DFT results

formula & symmetry & case & functional & remark & result & expt. \\
\hline
NiAuSb$_{4}$ & P4/mmm & - & DFT-LDA & - & R(589 nm) 71.12 %; 589 nm refractive index 2.102; extinction coefficient κ (λ = 589 nm) 4.415; 193 nm refractive index 0.855; extinction coefficient κ (λ = 193 nm) 2.181 & - \\
MnAg$_{3}$ & I4/mmm & - & HSE & not the ground state & density of states within about 0.2 eV of the Fermi energy 0.264 states/eV per atom; spin polarisation of the electronic states near the Fermi level -14.04 %; largest single-site spin moment (m$_{max}$) 4.592 Bohr magnetons & - \\
LaF3 & P63/mmc & - & HSE & - & calculated energy band gap 9.50 eV & LaF3 (P-3c1): band gap = 11.2 eV (at an unstated temperature) \\
Mg$_{2}$CdZnS$_{4}$ & Cm & Cm ordered phase & PET-OMat-S (machine-learned potential) & - & average volume per atom 23.1 A^3/atom & - \\